Task: estimate the r²SCAN+U result for rhombohedral CaNiO₂ (space group R3̄m).
Answer: volume 11.1 Å³/atom

Task: estimate the HSE06 result for tetragonal CaSmAlO₄ (space group I4mm) (remark: 4f levels left out).
Answer: calculated band gap 4.82 eV

Task: estimate the HSE06 result for SbAs3Te6 (space group Cm).
Answer: calculated least direct gap 0.74 eV

Measurements on BaRuO3 (R-3m) find a volume of 13.78 Å³/atom (diffraction).
Q: What does r2SCAN give for 9R-BaRuO₃ (space group R3̄m)?
A: The volume is 13.8 Å³/atom.